First-principles data

formula & space group & system & lab value & theory & volume [Å³/atom] \\
\hline
Mn2FePtZn4 & Pmmm & - & - & DFT (PBEsol) & 13.1 \\
RuMo2Si6 & P-3m1 & at 1.5 GPa & - & DFT (PBEsol) & 15.0 \\
PrCo2Sn9 & P6/mmm & - & - & DFT (PBE) & 24.9 \\
Sr2HfZrO6 & I4/m & - & - & DFT (PBEsol) & 13.6 \\
orthorhombic Ru$_{2}$RhCo & Pmm2 & (001) in-plane biaxial strain of +2% & - & PET-OMat-S (machine-learned potential) & 13.5 \\
monoclinic lead sulfite (PbSO$_{3}$) & P2$_{1}$/m & (010) in-plane biaxial strain of +0.75% & unstrained PbSO3 (P21/m): volume = 14.77 Å³/atom (diffraction) & DFT (PBEsol) & 14.6 \\
trigonal TaGeC$_{2}$ & P3m1 & - & - & DFT (PBE) & 13.3 \\
β-CoGa & - & - & volume = 11.92 Å³/atom (diffraction) & AM05 & 11.5 \\
monoclinic TiVO$_{4}$ & Pc & - & - & PET-OMat-S (machine-learned potential) & 10.6 \\
tetragonal RhAuPb$_{4}$ & I422 & - & - & DFT (PBEsol) & 23.4 \\
In3GaN4 & Cm & Cm order with 46% unlike pairs & - & SevenNet-0 (machine-learned potential) & 14.9 \\
orthorhombic InGa$_{3}$N$_{3}$Sb & Pmm2 & uniaxial [100] strain of +0.8% & - & GFN1-xTB (tight binding) & 15.9 \\
tetragonal TiNiCuCd & P4mm & - & - & MACE-MPA-0 (machine-learned potential) & 15.1 \\
monoclinic Hf$_{2}$TiCrN$_{4}$ & P2/m & (100) in-plane biaxial strain of -1.5% & - & MACE-MPA-0 (machine-learned potential) & 10.2 \\
wurtzite zinc sulfide & P6$_{3}$mc & input structure: wurtzite (B4) & volume = 19.81 Å³/atom (diffraction) & DFT (PBEsol) & 19.2 \\
tetragonal ZnSnO$_{2}$ & P4mm & - & - & SevenNet-0+D3(BJ) (machine-learned potential) & 15.1 \\
MgCdTe2 & R3m & - & - & r2SCAN meta-GGA & 34.5 \\
hexagonal Cu$_{2}$SeTe & P$\bar{6}$m2 & uniaxial [0001] strain of +1.6% & - & DFT (PBE) & 19.1 \\
hexagonal VMn$_{6}$Sn$_{6}$ & P6/mmm & - & - & DFT (PBE) & 17.3 \\
rhombohedral GeSi$_{3}$ & R3m & (0001) in-plane biaxial strain of -3% & - & DFT (PBE) & 20.3 \\
tetragonal Pb$_{2}$NbSnO$_{6}$ & P4/mmm & - & - & SevenNet-l3i5 (machine-learned potential) & 14.0 \\
rhombohedral InB$_{3}$N$_{2}$As$_{2}$ & R3m & at a pressure of 12 GPa & - & DFT (PBEsol) & 11.4 \\
trigonal lanthanum yttrium oxide (LaYO$_{3}$) & P$\bar{3}$m1 & (10$\bar{1}$0) in-plane biaxial strain of +0.5% & - & DFT (PBEsol) & 14.7 \\
trigonal Cd$_{4}$Mn$_{2}$S$_{3}$Se$_{3}$ & P3m1 & - & - & PET-OMat-S (machine-learned potential) & 26.6 \\